Computed values

rhombohedral CoNiSi4 [R-3m, rhombohedral] (gap: HSE06, wavelength: 365, period: 100, width: 30, height: 150) was studied in Meep, on PBEsol, where its 365 nm extinction ratio as a wire-grid polarizer equals 34.3 dB and its wire-grid transmission for the passed polarisation at 365 nm equals 64 %.
orthorhombic Fe2CuGe2 [Pmma, orthorhombic] was studied in r2SCAN, where its cell volume per atom equals 13.5 Å³ per atom. When it is measured, the volume is 13.39 Å³/atom (diffraction).
Within r2SCAN, orthorhombic Mn2CoB2 [Cmmm, orthorhombic] is found to have a B0 of 219 GPa.
Within r2SCAN, monoclinic Cu6Zn3Sn3Se4S8 [Cm, monoclinic] is found to have a B0 of 73 GPa.
orthorhombic Bi2GeO5 [Cmc21, orthorhombic] was studied in HSE06, where its theoretical bandgap equals 3.75 eV. As measured, Bi2GeO5 (orthorhombic, Cmc21) has an optical gap of 3.35 eV (powder, nanostructure, from absorption edge near 370 nm, nanosheet microflowers, UV-vis diffuse reflectance).
Within r2SCAN+U+rVV10, Hg3TiS2F6 [P-3m1] is found to have a theoretical lowest direct bandgap of 3.61 eV.
tetragonal ordered BaHf0.75Ti0.25O3 [P4/mmm, tetragonal] was studied in HSE06, where its theoretical fundamental gap including spin–orbit effects equals 3.37 eV, its calculated density equals 7.81 g/cc and its energy relative to competing phases equals 12 meV per atom.
Within r2SCAN, tetragonal NaNi4H7 [I4/mmm, tetragonal] is found to have a cell volume per atom of 7.2 Å³ per atom.
Within r2SCAN+rVV10, cubic MnCo [Pm-3m, cubic] is found to have a magnetic moment of 2.02 Bohr magnetons per atom.
Within r2SCAN+rVV10, monoclinic Li2Sn2S3 [C2/m, monoclinic] is found to have a ΔEQ(¹¹⁹Sn) of 1.17 mm/s.
Within r2SCAN, cubic Yb3PbO [Pm-3m, cubic] is found to have a B0 of 66 GPa.
CuGeAsTe [I212121] was studied in r2SCAN+rVV10, where its magnetic moment equals 0.00 Bohr magnetons per atom.
Within perturbation theory (r2SCAN), orthorhombic Ba2YInTe5 [Cmc21, orthorhombic] is found to have an ε∞ used in AMSET of 7.3.
Within derived from AMSET without the carriers' screening of phonons (r2SCAN's bands fitted to HSE06's, with spin-orbit coupling), and from the phonons' Boltzmann equation (r2SCAN+rVV10), orthorhombic CsLaZnTe3 [Cmcm, orthorhombic] is found to have a dimensionless figure of merit at 900 K, optimized over hole concentration, with the phonon thermal conductivity scaled from 300 K of 0.643.
Within r2SCAN+rVV10, trigonal Sc3Ir2 [P-3m1, trigonal] is found to have a modulus of rigidity of 44 GPa and a Young's modulus of 118 GPa.
stannite Cu2ZnSiTe4 (temperature: 300, grain: 1) was studied in r2SCAN, where its c-axis lattice thermal conductivity at room temperature from the Boltzmann transport equation with r2SCAN equals 7.36 W/(m K).